Ge₃HfSi₂ in Cm | DFT-PBEsol | formation energy per atom 0.03 eV/atom
gadolinium oxytelluride in I4/mmm | DFT-r2SCAN | volume per atom 19.8 Å³ per atom [expt.: volume = 19.67 Å³/atom (diffraction)]
mcconnellite (copper(I) chromite) | DFT-PBEsol (remark: not the ground state) | net magnetization 0.75 Bohr magnetons per atom
AlLaO₆SnTi in F4̄3m | DFT-PBE | formation energy per atom -2.75 eV/atom
Y3LiAg2Mg3 in Amm2 | DFT-r2SCAN | volume per atom 24.2 Å³ per atom
AsGa₄N₂P in Imm2 | PBE+D3(BJ) | formation energy per atom 0.54 eV/atom
2H-elemental silicon, +1% biaxial strain in the (10-10) plane | PET-OMAD-S (machine-learned potential) | min. optical phonon freq. at Γ (imag. as negative) 89.10 cm-1
INaPb₂Se₆ in Fm3̄m | DFT-PBE | computed band gap 0.00 eV
Cu₃Ti₂V in P3m1 | DFT (LDA) | volume per atom 12.7 Å³ per atom
tetragonal tungstia in P4/nmm | DFT-PBE (remark: doubtful) | harmonic mean of the directional hole effective masses 1.702 m0
Fe₁₁Gd₃Si₄ in P6/mmm | PBE+U | net magnetization 0.13 Bohr magnetons per atom
HfNbW2Mo4 in P4/mmm | DFT-PBEsol | volume per atom 16.1 Å³ per atom
beta-mercury(II) sulfide in F4̄3m, on the lattice of CdS | PET-OMat-S+D3(BJ) (machine-learned potential) | polycrystalline shear modulus in the Voigt-Reuss-Hill approximation 15.12 GPa | Hill Young's modulus EH 41.86 GPa | C11 70.86 GPa | C12 55.16 GPa | C44 23.40 GPa | Voigt-Reuss-Hill Poisson ratio ν_VRH 0.385 [expt.: unstrained HgS (cubic, F-43m): C11 = 81.3 GPa, C44 = 26.4 GPa; unstrained HgS (β, F-43m): C12 = 62.2 GPa (300 K)]
phosphorus(III) oxide in Fd3̄m | HSE06@PBE | computed band gap 5.45 eV
La₂O₆SrZr in P2₁/c, on the lattice of BaLa2ZrO6 | DFT-PBEsol | mean nearest-neighbour (NN) spacing 2.231 Å | average distance from the Sr site to its 4 nearest neighbors 2.432 Å
wurtzite aluminium nitride | DFT-PBEsol | volume per atom 10.5 Å³ per atom [expt.: volume = 10.43 Å³/atom (diffraction)]